Calculated properties

Q: What does HSE give for tetragonal ClHIn (I4/mmm) (2 GPa) (remark: doubtful: two programs disagree under PBEsol)?
A: The volume is 22.6 Å³ per atom.

Task: estimate the GGA-PBEsol result for Y3Zr3Sb5As (Cm).
Answer: volume 25.3 Å³ per atom

Q: What does DFT-LDA give for AgLi2LaP2 (P-3m1) (+1.5% uniaxial strain along [0001])?
A: The volume is 17.0 Å³ per atom.

Task: estimate the rVV10 result for orthorhombic MoTa<sub>3</sub> (Immm) (8 GPa).
Answer: volume 17.4 Å³ per atom

Task: estimate the SevenNet-0 (machine-learned potential) result for rhombohedral CdO<sub>6</sub>P<sub>3</sub>Tl (R3).
Answer: volume 18.1 Å³ per atom

Q: What does DFT-LDA give for rhombohedral Bi<sub>2</sub>S<sub>3</sub>Sb<sub>2</sub> (R-3m)?
A: The volume is 25.8 Å³ per atom.

Task: estimate the SOGGA result for cuprite Cu<sub>2</sub>O.
Answer: volume 12.5 Å³ per atom
Experimentally, it has a volume of 12.97 Å³/atom (diffraction).

Task: estimate the SevenNet-l3i5 (machine-learned potential) result for tetragonal Hf<sub>2</sub>MnRh (P4/mmm).
Answer: volume 17.0 Å³ per atom

Q: What does GGA-PBEsol give for orthorhombic AsB<sub>4</sub>P<sub>2</sub>Sb (Pmm2)?
A: The volume is 13.5 Å³ per atom.

Q: What does PET-OMat-S (machine-learned potential) give for monoclinic AgCuHgSe<sub>2</sub>SnTe<sub>2</sub> (C2)?
A: The volume is 30.1 Å³ per atom.

Task: estimate the rVV10 result for monoclinic Bi<sub>3</sub>ScSe<sub>4</sub>Te<sub>2</sub> (Cm).
Answer: volume 30.9 Å³ per atom

Task: estimate the SevenNet-0+D3(BJ) (machine-learned potential) result for Al6N5As (P31m).
Answer: volume 12.0 Å³ per atom

Task: estimate the PET-MAD-S 1.6 (machine-learned potential) result for NbVN2 (Pmm2) (3 + 3 superlattice).
Answer: volume 9.8 Å³ per atom

Task: estimate the PBEsol+U result for MnTiF6 (Fm-3m) (-2% uniaxial strain along [111]).
Answer: volume 15.5 Å³ per atom

Task: estimate the r2SCAN+rVV10 result for rhombohedral GaRuSr<sub>2</sub> (R3m).
Answer: volume 32.5 Å³ per atom

Task: estimate the PET-OMat-S (machine-learned potential) result for Ag4Mg2InGa (P4/mmm).
Answer: volume 18.4 Å³ per atom

Task: estimate the DFT-LDA result for hexagonal BiFS (P6<sub>3</sub>mc).
Answer: volume 20.7 Å³ per atom

Q: What does r²SCAN give for hexagonal C<sub>2</sub>InV<sub>4</sub>Zn (P-6m2)?
A: The volume is 12.5 Å³ per atom.

Q: What does GGA-PBEsol give for trigonal KRhS<sub>2</sub> (P-3m1)?
A: The volume is 19.7 Å³ per atom.

Task: estimate the GGA-PBEsol result for orthorhombic Ag<sub>2</sub>GeHgSe<sub>2</sub>Te<sub>2</sub> (Fmm2) (+3% axial strain in the [100] direction).
Answer: volume 28.7 Å³ per atom

Task: estimate the GGA-PBEsol result for TiTa2W (Immm).
Answer: volume 16.8 Å³ per atom

Q: What does BEEF-vdW give for monoclinic ordered Sn<sub>0.2</sub>Ge<sub>0.7</sub>Si<sub>0.1</sub> (Cm)?
A: The volume is 26.2 Å³ per atom.

Q: What does GGA-PBEsol give for tetragonal Al<sub>3</sub>Pt<sub>2</sub>TiW<sub>2</sub> (P4mm)?
A: The volume is 15.0 Å³ per atom.

Task: estimate the r²SCAN result for SrPd4O8 (R-3m).
Answer: volume 15.1 Å³ per atom